{"formula": "Cd4Zn3S5Te2", "sg": "R3m, #160", "xc": "HISS", "cell volume per atom [A^3/atom]": 25}
{"formula": "NbPt3", "sg": "Pm-3m, #221", "xc": "AM05", "E_form [eV per atom]": -0.5}
{"formula": "Cd4SSeTe2", "sg": "R3m, #160", "case": "-0.5% biaxial strain parallel to (0001)", "xc": "HSE06", "computed band gap [eV]": 0.9}
{"formula": "ordered Hf0.75Zr0.25O2", "sg": "P-43m, #215", "xc": "r2SCAN", "D_calc [g/cm^3]": 9.509, "nearest-neighbor distance averaged over all atoms [Å]": 2.092, "unit-cell edge length a [Å]": 5.089, "avg. NN distance at the Zr site (4 neighbors) [Å]": 2.030}
{"formula": "Cs2ZrBr5I", "sg": "I4mm", "case": "+1.6% biaxial strain in the (100) plane, other dimensions held", "xc": "HSE06", "computed band gap [eV]": 3.4}
{"formula": "PbO2", "sg": "C2/m", "xc": "HSE06", "cell volume per atom [A^3/atom]": 15, "measured": "PbO2 (P42/mnm): volume = 13.88 Å³/atom (diffraction)"}
{"formula": "Ta2NbGe6", "sg": "C222, #21", "xc": "PBEsol", "wavenumber of the lowest-lying optical phonon at the Brillouin zone centre (negative if imaginary) [cm^-1]": 84.11, "λ": 0.571, "electron mean free path at 300 K [nm]": 4.816}
{"formula": "Lu2HfIr3Co3In3", "sg": "Imm2, #44", "xc": "r2SCAN", "remark": "not the ground state", "net magnetization [μB/atom]": 0.2}